monoclinic ordered TiSi0.75Ge0.25 [P2/m, #10], uniaxial strain ∥ [100]: +1.5%, transverse dimensions constant | GGA-PBE | DOS within ~0.2 eV of EF 0.563 states/eV per atom | strain energy 1.192 meV per atom | uniaxial stress σ (positive in tension) 2.288 GPa
rutile NiF2, biaxially strained by +1.6% in the (001) plane | MACE-MPA-0 (machine-learned potential) | strain energy 2.778 meV per atom | mean in-plane stress (negative in compression) 2.545 GPa
trigonal Mg2CdZn3O6 [P3m1, #156], biaxially strained by +1% in the (0001) plane | HSE06@PBE | calculated Eg^dir 1.938 eV
tetragonal ordered Mg0.2Zn0.8O [I-4m2, #119], -1.5% uniaxial deformation along [001] | r2SCAN+D4 | calculated Eg^dir 1.569 eV; vs measured: Mg0.2Zn0.8O (alloy, Fm-3m): smallest direct gap = 4.73 eV (film, abstract says band gap)
CoSe [Cmcm], -2% biaxial strain in the (001) plane | RPBE | calculated energy band gap 0.00 eV
orthorhombic ordered Sn0.5Ge0.5O2 [Cmmm, #65], uniaxial strain ∥ [100]: +1.5%, transverse dimensions constant | AM05 (remark: without LO-TO splitting) | highest-frequency Γ mode without LO–TO splitting 744 cm⁻¹
TiSnSe4 [P2/m] | optB88-vdW | formation energy -0.68 eV atom⁻¹
tetragonal ZrO2 [P4_2/nmc, #137] | HSE06@PBE | calculated energy band gap 6.11 eV; vs measured: band gap = 5.8 eV (tetragonal)
monoclinic Y6ScGaN8 [C2/m, #12], +1.5% uniaxial deformation along [010] | GGA-PBEsol | strain energy 2.412 meV per atom | uniaxial stress σ (positive in tension) 3.929 GPa
GaTe, nanosheet, strained -0.5% along both in-plane axes | PBE0@PBE | ionisation energy 5.57 eV
GaAlPBi [Pmm2] | DFT-LDA | minimum optical phonon frequency ω_min at the Γ point (imaginary modes negative) 55.92 cm⁻¹
TaNbSe2S2I4, sheet, +0.75% uniaxial strain in its plane, at right angles to a shortest lattice vector | GGA-PBE (remark: doubtful) | me* 1.02 m0
monoclinic Cs4Ni2O5 [C2/c, #15] | r2SCAN meta-GGA | maximum spin magnetic moment on a single atom 1.760 μ_B
monoclinic Bi4CoAl7O18 [P2, #3] | r2SCAN meta-GGA | maximum spin magnetic moment on a single atom 0.000 μ_B
hexagonal ErSi2 | CHGNet 0.3.0 (machine-learned potential) | volume per atom 18.8 Å3/atom
rhombohedral Li2GeMoS6 [R-3, #148] | PET-MAD-S 1.6 (machine-learned potential) | volume per atom 17.6 Å3/atom
Hf2V3N5 [R-3m] | GGA-PBEsol | formation energy -1.43 eV atom⁻¹
monoclinic Mg4CdNiO6 [P2/m, #10] | DFT-LDA | me* 2.10 m0
cubic NiCu2Al [F-43m, #216] | RPBE | formation energy -0.26 eV atom⁻¹
trigonal ordered Na0.5Li0.5Se [P3m1, #156] | r2SCAN meta-GGA | calculated Eg^dir 0.724 eV
hexagonal MoSn2 [P6_222, #180], biaxially strained by -1.6% in the (0001) plane | GGA-PBEsol | unit-cell parameter a 5.095 Å | length of lattice vector c 7.489 Å | density 9.863 g cm⁻³ | average distance from each atom to its closest neighbor 2.893 Å | d_min(Sn–first shell) 2.893 Å | d_max from Sn to its first coordination shell 2.980 Å
CsTlBr2 [P-3m1] | PET-MAD-S 1.6 (machine-learned potential) (remark: without LO-TO splitting) | highest-frequency Γ mode without LO–TO splitting 92 cm⁻¹
monoclinic Ag2Co3TaO8 [C2/m, #12] | PBE+U | formation energy -1.48 eV atom⁻¹
orthorhombic CsAuO [Cmcm, #63] | PBE+U+D3 | Debye temperature derived from elastic moduli 91.85 K